First-principles data

Task: estimate the PBE+D3(BJ) result for WMoS2Se2 (P3m1).
Answer: unit-cell edge length a 3.214 Å, c-axis lattice parameter 24.84 Å, crystal density 7.501 g/cc, ⟨dNN⟩ 2.459 Å, d_min(Mo–first shell) 2.405 Å and longest Mo–neighbour distance in the first coordination sphere 2.523 Å

In the lab, Sr2Pd2In (C2/c) shows a = 10.487, b = 6.035, c = 8.306 Å (Crystal structure determination, on the paper's own axes).
Q: What does r2SCAN give for Sr2Pd2In (C2/c)?
A: The unit-cell edge length a is 10.46 Å, the b is 6.049 Å, the c-axis lattice parameter is 8.355 Å, the crystal density is 6.501 g/cc, the ⟨dNN⟩ is 2.939 Å and the interaxial angle β in the conventional cell is 103.7 degrees.

Task: estimate the PBEsol result for ZrMoO4 (P21).
Answer: unit-cell edge length a 5.037 Å, b 5.069 Å, c-axis lattice parameter 5.227 Å, crystal density 6.382 g/cc, ⟨dNN⟩ 2.040 Å and interaxial angle β in the conventional cell 101.6 degrees

Q: What does PBEsol give for MgLa2S4 (Fd-3m) (at 1.5 GPa)?
A: The unit-cell edge length a is 11.43 Å, the crystal density is 3.825 g/cc, the ⟨dNN⟩ is 2.600 Å, the d_min(La–first shell) is 2.843 Å, the longest La–neighbour distance in the first coordination sphere is 2.843 Å and the relative volume change is -2.443 %.

Task: estimate the PBE+U result for LiNiSnO4 (Imma).
Answer: unit-cell edge length a 5.817 Å, b 6.214 Å and c-axis lattice parameter 8.854 Å

Task: estimate the PBEsol result for Ti4HgPbC2 (P-6m2) (+0.5% biaxial strain in the (11-20) plane).
Answer: unit-cell edge length a 3.146 Å, c-axis lattice parameter 13.95 Å, crystal density 8.692 g/cc, ⟨dNN⟩ 2.338 Å, d_min(Pb–first shell) 3.018 Å and longest Pb–neighbour distance in the first coordination sphere 3.146 Å

Task: estimate the PBE result for Na2CoSnO4 (C2/m).
Answer: unit-cell edge length a 10.99 Å, b 3.148 Å, c-axis lattice parameter 5.539 Å, crystal density 5.058 g/cc, ⟨dNN⟩ 2.189 Å and interaxial angle β in the conventional cell 99.83 degrees

In the lab, unstrained SrLaGaO4 (K2NiF4 type, I4/mmm) shows a density of 6.388 g/cm³.
Task: estimate the PBEsol result for strontium lanthanum gallate (I4mm) (-1.5% biaxial strain in the (110) plane).
Answer: unit-cell edge length a 3.837 Å, c-axis lattice parameter 12.29 Å, crystal density 6.612 g/cc, ⟨dNN⟩ 2.083 Å, d_min(La–first shell) 2.322 Å and longest La–neighbour distance in the first coordination sphere 2.767 Å

In the lab, Pb (P63/mmc) shows a = 3.48, c = 5.59 Å (diffraction). In the lab, Pb (fc cubic, Fm-3m) shows a density of 11.3 g/cm³ (293 K).
Task: estimate the PBEsol result for hexagonal close-packed lead.
Answer: unit-cell edge length a 3.462 Å, c-axis lattice parameter 5.708 Å, crystal density 11.61 g/cc and ⟨dNN⟩ 3.462 Å

Q: What does r2SCAN+D3(BJ) give for MgSn5O6 (P4mm)?
A: The unit-cell edge length a is 3.820 Å, the c-axis lattice parameter is 14.23 Å, the crystal density is 5.709 g/cc, the ⟨dNN⟩ is 2.154 Å, the d_min(Sn–first shell) is 2.199 Å and the longest Sn–neighbour distance in the first coordination sphere is 2.248 Å.

Experiment gives CdCr2Se4 (Fd-3m) a = 10.75 Å (spinel, 298 K) and a density of 5.68 g/cm³ (spinel).
Task: estimate the PBEsol result for spinel CdCr2Se4 (Fd-3m).
Answer: unit-cell edge length a 10.69 Å, crystal density 5.795 g/cc and ⟨dNN⟩ 2.529 Å

Task: estimate the PBE result for AuPbO2 (P63/mmc) (-0.8% uniaxial strain along [0001]).
Answer: unit-cell edge length a 3.774 Å, c-axis lattice parameter 12.34 Å, crystal density 9.518 g/cc, ⟨dNN⟩ 2.104 Å, d_min(O–first shell) 1.992 Å and longest O–neighbour distance in the first coordination sphere 1.992 Å

Q: What does PBE+D3(BJ) give for TaSSe (P-6m2) (at 1 GPa)?
A: The unit-cell edge length a is 3.349 Å, the c-axis lattice parameter is 12.18 Å, the crystal density is 8.195 g/cc, the ⟨dNN⟩ is 2.528 Å and the average distance from the Ta site to its 6 nearest neighbors is 2.528 Å.

Task: estimate the PBEsol result for ScInGa2O6 (Cm).
Answer: unit-cell edge length a 12.78 Å, b 3.218 Å, c-axis lattice parameter 6.051 Å, crystal density 5.440 g/cc, ⟨dNN⟩ 1.927 Å and interaxial angle β in the conventional cell 104.2 degrees

Task: estimate the PBEsol result for Cu6FeGeS8 (F-43m).
Answer: unit-cell edge length a 10.36 Å, crystal density 4.577 g/cc, ⟨dNN⟩ 2.225 Å, d_min(Fe–first shell) 2.178 Å and longest Fe–neighbour distance in the first coordination sphere 2.178 Å

Experiment gives GeTe (R3m) a = 4.173, c = 10.691 Å (300 K, diffraction) and a density of 6.29 g/cm³ (rhombohedral, low-temperature, x-ray density).
Task: estimate the PBE result for rhombohedral germanium telluride.
Answer: unit-cell edge length a 4.219 Å, c-axis lattice parameter 10.86 Å, crystal density 5.957 g/cc, ⟨dNN⟩ 2.847 Å, d_min(Ge–first shell) 2.847 Å and longest Ge–neighbour distance in the first coordination sphere 2.847 Å

Q: What does PBEsol give for HfVWC2 (R3m)?
A: The unit-cell edge length a is 3.080 Å, the c-axis lattice parameter is 21.55 Å, the crystal density is 12.30 g/cc and the ⟨dNN⟩ is 2.119 Å.

As measured, unstrained LaCrO3 (R-3c) has a = 5.53, c = 13.354 Å (diffraction). As measured, unstrained LaCrO3 (perovskite, Pnma) has a density of 6.74 g/cm³.
Task: estimate the PBEsol result for rhombohedral lanthanum chromite (+1.5% uniaxial strain along [0001]).
Answer: unit-cell edge length a 5.454 Å, c-axis lattice parameter 13.32 Å, crystal density 6.938 g/cc, ⟨dNN⟩ 2.044 Å, d_min(La–first shell) 2.414 Å and longest La–neighbour distance in the first coordination sphere 2.739 Å

Q: What does PBE give for SnGeSi2O8 (Cmm2)?
A: The unit-cell edge length a is 6.220 Å, the b is 6.353 Å, the c-axis lattice parameter is 5.807 Å, the crystal density is 5.435 g/cc and the ⟨dNN⟩ is 1.834 Å.

In experiments on Sn2OF2 (C2/m), a = 9.296, b = 8.076, c = 5.074 Å (diffraction structure determination, on the paper's own axes) and the density is 5.11 g/cm³ (single crystal, measured density).
Q: What does rev-vdW-DF2 give for Sn2OF2 (C2/m)?
A: The unit-cell edge length a is 9.211 Å, the b is 7.905 Å, the c-axis lattice parameter is 5.179 Å, the crystal density is 5.184 g/cc, the ⟨dNN⟩ is 2.136 Å and the interaxial angle β in the conventional cell is 98.06 degrees.

Task: estimate the PBEsol result for ZrTiN2 (P-6m2) (+1.5% biaxial strain in the (0001) plane).
Answer: unit-cell edge length a 3.094 Å, c-axis lattice parameter 5.224 Å, crystal density 6.408 g/cc, ⟨dNN⟩ 2.195 Å, d_min(Ti–first shell) 2.176 Å and longest Ti–neighbour distance in the first coordination sphere 2.176 Å

Task: estimate the PBE result for AuCuSn2 (Pnnm).
Answer: unit-cell edge length a 5.330 Å, b 7.403 Å, c-axis lattice parameter 4.393 Å, crystal density 9.541 g/cc, ⟨dNN⟩ 2.722 Å and d_min(Au–first shell) 2.665 Å

Q: What does PBE+D3(BJ) give for W4Se7Te (P3m1) (+2% biaxial strain in the (0001) plane)?
A: The unit-cell edge length a is 3.373 Å, the c-axis lattice parameter is 25.63 Å, the crystal density is 9.312 g/cc, the ⟨dNN⟩ is 2.566 Å, the d_min(W–first shell) is 2.545 Å and the longest W–neighbour distance in the first coordination sphere is 2.714 Å.

Task: estimate the r2SCAN+D3(BJ) result for Hf3ZrS5Se3 (Cm) (+0.5% biaxial strain in the (100) plane).
Answer: unit-cell edge length a 24.89 Å, b 3.703 Å, c-axis lattice parameter 6.408 Å, crystal density 5.951 g/cc, ⟨dNN⟩ 2.577 Å and d_min(Zr–first shell) 2.559 Å

Q: What does rev-vdW-DF2 give for PdSeS (Pca21)?
A: The unit-cell edge length a is 5.681 Å, the b is 7.392 Å, the c-axis lattice parameter is 5.773 Å, the crystal density is 5.957 g/cc, the ⟨dNN⟩ is 2.301 Å and the d_min(S–first shell) is 2.273 Å.

As measured, CoAs (Pnma) has a = 5.286, b = 3.488, c = 5.867 Å (diffraction, on the paper's own axes). As measured, unstrained CoAs (orthorhombic, Pnma) has a density of 8.22 g/cm³ (298 K).
Q: What does PBE give for modderite (cobalt arsenide) (+1.5% biaxial strain in the (001) plane)?
A: The unit-cell edge length a is 5.344 Å, the b is 3.547 Å, the c-axis lattice parameter is 5.768 Å, the crystal density is 8.133 g/cc, the ⟨dNN⟩ is 2.317 Å and the d_min(As–first shell) is 2.317 Å.

Task: estimate the PBEsol result for InGa2N3 (Cm).
Answer: unit-cell edge length a 12.19 Å, b 3.291 Å, c-axis lattice parameter 7.868 Å, crystal density 6.467 g/cc, ⟨dNN⟩ 1.974 Å and interaxial angle β in the conventional cell 105.4 degrees

Task: estimate the PBEsol result for Li4NbCo3O8 (R-3m).
Answer: unit-cell edge length a 5.806 Å, c-axis lattice parameter 14.67 Å, crystal density 4.949 g/cc and ⟨dNN⟩ 2.024 Å

As measured, unstrained SiC (2H, P63mc) has a = 3.08 Å (approximate value). As measured, unstrained SiC (α (2H), P63mc) has a density of 3.18 g/cm³ (single crystal, whiskers).
Task: estimate the PBEsol result for 2H-silicon carbide (P63mc) (+1.5% biaxial strain in the (0001) plane).
Answer: unit-cell edge length a 3.122 Å, c-axis lattice parameter 5.032 Å, crystal density 3.136 g/cc, ⟨dNN⟩ 1.901 Å, d_min(C–first shell) 1.901 Å and longest C–neighbour distance in the first coordination sphere 1.904 Å

Task: estimate the PBEsol result for Li3PAs2Cl2 (Fmm2) (at 3 GPa).
Answer: unit-cell edge length a 7.333 Å, b 11.30 Å, c-axis lattice parameter 6.598 Å, crystal density 3.311 g/cc, ⟨dNN⟩ 2.368 Å and average distance from the P site to its 7 nearest neighbors 2.705 Å

Task: estimate the PBE result for BaFeCoAs2 (I-4m2) (+2% biaxial strain in the (001) plane).
Answer: unit-cell edge length a 4.000 Å, c-axis lattice parameter 12.64 Å, crystal density 6.602 g/cc, ⟨dNN⟩ 2.558 Å, d_min(Fe–first shell) 2.340 Å and longest Fe–neighbour distance in the first coordination sphere 2.340 Å

Task: estimate the PBEsol result for a nanosheet of GeSb2SeTe3.
Answer: unit-cell edge length a 4.130 Å, ⟨dNN⟩ 2.913 Å, thickness t measured between outermost atomic centres 10.63 Å, d_min(Te–first shell) 2.781 Å and longest Te–neighbour distance in the first coordination sphere 3.174 Å